First-principles data

| formula | symmetry | case | method | result | lab value |
|---|---|---|---|---|---|
| SbSe2 | C2/m | gap: HSE06, wavelength: 589, thickness: 500 | r2SCAN with independent particles and HSE06's gap, at long wavelengths | long-wave refractive index by independent particles 3.54; long-wave birefringence by independent particles 0.813 | - |
| ZnCdTe2 | I-42d | - | DFT (r2SCAN) | shear modulus 19 GPa; Young's modulus 50 GPa | - |
| SnBe2SiSb4 | I-4 | - | Boltzmann equation in r2SCAN | share of the lattice thermal conductivity that is tunnelling between modes at 300 K by the Boltzmann equation in r2SCAN 0.13 %; ratio of the best direction's lattice thermal conductivity to the worst's at 300 K by the Boltzmann equation in r2SCAN 1.18; lattice thermal conductivity in its worst direction at 300 K by the Boltzmann equation in r2SCAN 22.98 W/(m K); mean width of the phonons, as a share of their frequency, in r2SCAN at 300 K 0.4 %; mean lattice thermal conductivity in r2SCAN at 300 K 25.75 W/(m K) | - |
| CsAg3Te3 | Pm-3n | (221) surface | DFT (r2SCAN) | surface energy 0.25 J/m² | - |
| CsNiI3 | P63/mmc | - | hybrid DFT (HSE06) | theoretical least direct gap 2.67 eV | optical gap 1.47 eV (powder, diffuse reflectance) |
| Ge3N4 | P31c | - | r2SCAN with the gap of HSE06, with independent particles | film's extinction coefficient k at 532 nm 0.00; film's refractive index n at 532 nm 2.15 | - |
| Mo4W3 | I4/mmm | (217) slab | DFT (r2SCAN) | work function 4.14 eV | - |
| NaNbO2 | P63/mmc | (0001) surface | DFT (r2SCAN) | surface energy 1.16 J/m² | - |
| CaGeO3 wollastonite | P-1 | (10-1) surface | DFT (r2SCAN) | ionization energy 5.97 eV | - |
| AlScAg2O4 | P-3m1 | - | hybrid DFT (HSE06) | theoretical band gap 2.99 eV | - |
| TaMgLaCaO6 | P2_1 | - | hybrid DFT (HSE06) | volume 12.3 Å³ per atom | - |
| Ta5Ge3 | I4/mcm | (111) slab | DFT (r2SCAN) | surface energy 2.16 J/m² | - |
| MnPtSO6 | P-31c | - | r2SCAN+U | magnetic moment 0.00 μB per atom | - |
| Sc4Se3S | R-3m | - | DFT (r2SCAN) | mean linear thermal expansion at 300 K in the full quasi-harmonic approximation by r2SCAN 13.9 10⁻⁶/K; share of the positive part of the expansion at 300 K that modes with a negative Grüneisen parameter cancel, by r2SCAN 0.00 %; mismatch between 21 × 10⁻⁶/K and the mean linear thermal expansion at 300 K by r2SCAN 8.0 10⁻⁶/K | - |
| Mn4Sb2O9 | P-3c1 | - | DFT (r2SCAN) | largest atomic moment 4.14 μB; magnetisation 0.00 T; lead of parallel spins over the best other order -55 meV per magnetic atom | - |
| MgNa3HP2O8 | P-1 | - | r2SCAN+rVV10 | shear modulus 48 GPa; Young's modulus 121 GPa | - |
| BiAlCdTe | Pca2_1 | - | r2SCAN+rVV10 | shear modulus 19 GPa; Young's modulus 49 GPa | - |
| GeTe2 | I-42d | - | HSE06+D3 | theoretical least direct gap 1.00 eV; density 5.86 g/cm³; energy above competing phases 53 meV/atom | - |
| Zn3BeTe4 | P-43m | - | r2SCAN+rVV10 | bulk modulus 54 GPa | - |
| Pt3ZnO6 | Cmmm | - | DFT (r2SCAN) | formation energy -0.85 eV per atom | - |
| Cd4NaAs3 | R-3m | - | DFT (r2SCAN) | magnetic moment 0.00 μB per atom | - |
| BaHfN2 | P4/nmm | - | ensemble Monte Carlo (on r2SCAN's valleys corrected by HSE06) | fall of the electrons' velocity between the field of its maximum and twice that field 31 %; maximum drift velocity of electrons 2.05 10⁷ cm/s; field at which electrons reach 90% of their maximum velocity 220 kV/cm; electron mobility along the field by Monte Carlo 170 cm²/(V s); field at the electrons' peak velocity 330 kV/cm; mean energy of electrons at 100 kV/cm 0.058 eV | - |
| CdMgSi2P4 | I-4 | - | strained cells' levels (r2SCAN, without spin-orbit coupling) | holes' deformation potential 1.6 eV | - |
| W2C | Pbcn | - | the Boltzmann equation for a metal (on r2SCAN's electron-phonon coupling, with PBEsol's spin-orbit correction) | mean free path of electrons at 300 K in r2SCAN, with any correction for spin-orbit coupling 3.1 nm; phonon-limited resistivity at 300 K in r2SCAN, with any correction for spin-orbit coupling 45.84 μΩ cm; resistivity at 300 K of a square wire 8 nm wide in r2SCAN, with any correction for spin-orbit coupling 51.7 μΩ cm; Drude lifetime of the electrons at 300 K in r2SCAN, with any correction for spin-orbit coupling 5.7 fs; ratio of the highest to the lowest resistivity by direction in r2SCAN, with any correction for spin-orbit coupling 1.55; phonon-limited resistivity at 300 K along the best direction in r2SCAN, with any correction for spin-orbit coupling 39.60 μΩ cm | - |